La4 Mn2 Ni1 Pt5 Si8 (space group Fmm2) by GGA-PBEsol -> mean atomic volume 17.3 A^3/atom
Al1 Ca1 Sn1 Zn2 (space group F222) by SG4 -> mean atomic volume 20.4 A^3/atom
Al1 F5 Nb1 (space group C2/m) by r²SCAN -> mean atomic volume 13.0 A^3/atom
Ca2 Cd1 Pt2 (space group Immm) by GGA-PBEsol -> mean atomic volume 21.7 A^3/atom
ordered HfS₁.₅Te₀.₅ (space group C2/m) by r2SCAN+D3(BJ) -> mean atomic volume 24.6 A^3/atom
Ag1 Cl1 (space group P4₂/mnm) by GGA-PBEsol -> mean atomic volume 26.6 A^3/atom [observed: Ag1 Cl1 (Fm-3m): volume = 21.33 Å³/atom (diffraction)]
S4 Si1 Sn3 Te4 (space group P1) by rev-vdW-DF2 -> mean atomic volume 31.2 A^3/atom
Co4 Fe5 Pd1 (space group P4/m) by r²SCAN -> mean atomic volume 11.9 A^3/atom
SrRh2Sn2 (space group I4/mmm) by PET-OMat-S (machine-learned potential) -> mean atomic volume 23.3 A^3/atom
Cd8O2SeS5 (space group Pm) by r²SCAN -> mean atomic volume 23.2 A^3/atom
As1 Be1 H1 Sr1 (space group P3m1) by HSE -> mean atomic volume 16.2 A^3/atom
Au3 Ba1 Mg2 (space group P4/mmm) by r²SCAN -> mean atomic volume 21.5 A^3/atom
F6 Ga1 In1 Mn1 (space group P312) by r²SCAN -> mean atomic volume 16.5 A^3/atom
Ba5 Bi2 O2 (space group C2/m) by GGA-PBEsol -> mean atomic volume 33.4 A^3/atom
Al2 S3 (space group Cmc2₁) by HSE06+D3(BJ) -> mean atomic volume 18.7 A^3/atom
Hf1 Mo1 S2 Te2 (space group Cm) by rev-vdW-DF2 -> mean atomic volume 23.3 A^3/atom